DFT results

[r2SCAN meta-GGA] cadmium metagermanate ilmenite [No. 148]: volume = 11.3 Å³ per atom [measured: CdGeO3 (C2/c): volume = 13.41 Å³/atom (diffraction)]
[r2SCAN meta-GGA] tetragonal Ba3Ta2O7 [No. 139]: volume = 15.0 Å³ per atom
[r2SCAN meta-GGA] cubic YInF6 [No. 225]: volume = 19.1 Å³ per atom
[r2SCAN meta-GGA] BaBe2Si2O7 [Pmn21]: volume = 11.2 Å³ per atom [measured: volume = 11.17 Å³/atom (diffraction)]
[r2SCAN+rVV10] orthorhombic neptunium tribromide [No. 63]: volume = 29.8 Å³ per atom [measured: NpBr3 (P63/m): volume = 29.73 Å³/atom (diffraction)]
[r2SCAN+rVV10] monoclinic Ag2HgSiTeSe3 [No. 8]: volume = 26.4 Å³ per atom
[r2SCAN+U] o-dysprosium manganite: volume = 11.3 Å³ per atom [measured: volume = 11.38 Å³/atom (diffraction)]
[r2SCAN meta-GGA] orthorhombic zinc chromate [No. 63]: volume = 11.9 Å³ per atom